DFT (PBE) gives wurtzite CdS (remark: without LO-TO splitting) a top zone-centre optical mode of 281 cm⁻¹. Experimentally, CdS (F-43m) has a highest zone-centre phonon of 246 cm⁻¹ (film, 4.1 nm, 100 K, in situ resonant Raman).
DFT (PBE) gives MgZn$_2$S$_2$Se [P3m1] (remark: without LO-TO splitting) a top zone-centre optical mode of 344 cm⁻¹.
GFN1-xTB (tight binding) predicts that 2H-SiC [P6$_3$mc] (+1.5% (0001) biaxial strain) (remark: without LO-TO splitting) has a top zone-centre optical mode of 704 cm⁻¹. In the lab, unstrained SiC (3C (zinc blende), F-43m) shows a highest zone-centre phonon of 797.5 cm⁻¹ (292 K, FTIR reflectance).
SevenNet-0 (machine-learned potential) predicts that ZrMoN$_2$ [P-3m1] (remark: without LO-TO splitting) has a top zone-centre optical mode of 606 cm⁻¹.